r²SCAN+U predicts that Fe11O16 (P2/m) has a volume of 10.9 Å³ per atom.
r2SCAN meta-GGA gives MgZrO3 (R-3) a volume of 11.6 Å³ per atom.
r²SCAN+rVV10 gives Ge5Se4S (Pnma) a volume of 22.9 Å³ per atom.
r2SCAN meta-GGA gives Y2Cu5Bi (P4/mmm) a volume of 17.6 Å³ per atom.
r²SCAN+U+rVV10 gives GaNbO2F4 (Pc) (no spin) a volume of 12.7 Å³ per atom.
r²SCAN+U predicts that RbFeO2 (Pbca) has a volume of 16.8 Å³ per atom. When it is measured, the volume is 16.86 Å³/atom (298 K, diffraction).
r2SCAN meta-GGA gives CaY3H8 (Pm-3m) a volume of 12.0 Å³ per atom.
r²SCAN+rVV10 predicts that NaLiCdSiSe4 (Pc) has a volume of 25.6 Å³ per atom.